Simulation summary

## Cd$_3$Sn$_3$WO$_{12}$ in R3, Cd$_\text{Sn}^{0}$, 38-atom cell, from the pure elements
r²SCAN+D3(BJ) results
defect formation energy: 4.8 eV

## PtCu$_3$Al in R3m, Pt$_\text{Al}^{0}$, 35-atom cell
r²SCAN+SOC results
N(E) within ~0.4 eV of E$_F$: 0.354 states/eV per atom

## MgHfNiCu in F-43m, (110) surface, 4.4 Å film
DFT (PBEsol) results
specific surface energy: 1.6 J m⁻²

## ferroelectric LiTaO3 in R3c, Al substituting for Ta, 1 in 8
DFT (PBEsol) results
total magnetic moment per cell: 2 μB
largest local magnetic moment (spin contribution): 0.435 μB

## RbLiSe in P4/nmm, V$_\text{Li}^{0}$, 24-atom cell, from the pure elements
DFT (r2SCAN) results
remark: doubtful: it includes the strain energy of another functional's geometry
defect formation energy: 3.2 eV

## black P in Cmce, Br substituting for P, 1 in 24
DFT (LDA) results
remark: doubtful: it includes the strain energy of another functional's geometry
ΔE$_{sub}$: 1.6 eV

## Nb$_5$MoSn$_2$ in P$\bar{4}$m2, vanadium substitutional on niobium (site 1 of 2), 5% V
hybrid DFT (HSE06) results
N(E) within ~0.4 eV of E$_F$: 0.762 states/eV per atom

## ScNiC$_2$, (100)-oriented film, about 8 Å thick, with Cu for the outermost Ni
hybrid DFT (HSE06) results
work function φ: 4.0 eV

## ZrNb2C2 in Immm, (100) surface, 8.1 Å film
PET-OMAD-S (machine-learned potential) results
specific surface energy: 3.2 J m⁻²

## Mn2Ga2Se5, sheet
optB86b-vdW results
remark: not the ground state
N(E) within ~0.4 eV of E$_F$: 0.270 states/eV per atom
spin polarisation of the electronic states near the Fermi level: -4.67 %
largest local magnetic moment (spin contribution): 4.202 μB

## AgCuNiSn in Ama2
r²SCAN+rVV10 results
N(E) within ~0.2 eV of E$_F$: 0.376 states/eV per atom

## Sr$_3$TiAl$_2$O$_9$ in P$\bar{3}$m1, V$_\text{Al}^{0}$, 45-atom cell
hybrid DFT (HSE06) results
N(E) within ~0.4 eV of E$_F$: 0.494 states/eV per atom

## CsO3Cl in R3m, (11-20) surface, 9.5 Å film
DFT (r2SCAN) results
specific surface energy: 0.2 J m⁻²

## MoSi$_2$O$_6$ in C2/c, (001) slab, 4.9 Å film
DFT (PBEsol) results
conduction band minimum below the vacuum level: 4.4 eV

## SnGe$_5$Se$_5$Te in P3m1, Bi$_\text{Sn}$, 1 in 4
TM results
remark: doubtful: it includes the strain energy of another functional's geometry
ΔE$_{sub}$: 0.7 eV

## Ti$_3$VC$_2$N$_2$ in C2/m, (010) slab, 4.5 Å film
DFT (r2SCAN) results
mean distance to the closest neighbouring atom: 2.016 Å
slab thickness between the outermost nuclei: 3.147 Å
smallest interatomic separation: 1.968 Å

## SrAg$_5$Se$_4$ in Immm, V$_\text{Se}^{0}$ (4-fold site), 30-atom cell
DFT (LDA) results
N(E) within ~0.4 eV of E$_F$: 0.285 states/eV per atom

## TiNbNi$_2$Si$_4$ in P4mm
SevenNet-l3i5 (machine-learned potential) results
V/N: 14 A^3/atom

## BaBF$_5$ in Pmn2$_1$
r²SCAN+SOC results
electron effective mass: 0.60 m_0

## Y$_4$Zn$_2$Ge$_2$AsN$_7$ in Pm, far pair
DFT (LDA) results
remark: doubtful: it includes the strain energy of another functional's geometry
defect–defect interaction energy (negative if attractive): 1.197 eV

## Ag$_6$Cu$_3$Al$_2$In in C2/m
hybrid DFT (HSE06) results
remark: doubtful: it includes the strain energy of another functional's geometry
Ag$_2$CuAl–Ag$_2$CuIn mixing energy (P4/mmm endmembers as reference): 7.371 meV atom⁻¹

## Mn4Ir7Ge6 in Im-3m
DFT (r2SCAN) results
remark: not the ground state
N(E) within ~0.4 eV of E$_F$: 0.417 states/eV per atom
spin polarisation of the electronic states near the Fermi level: 24.38 %
largest local magnetic moment (spin contribution): 4.261 μB
experiment: ordered moment 4.11 μB (for Mn, 10 K, neutron powder diffraction)

## NbVAs$_2$Te$_2$ in C2/c
DFT (r2SCAN) results
formation energy per atom: -0.4 eV atom⁻¹

## HfIrGe in Pnma
DFT (PBEsol) results
V/N: 16 A^3/atom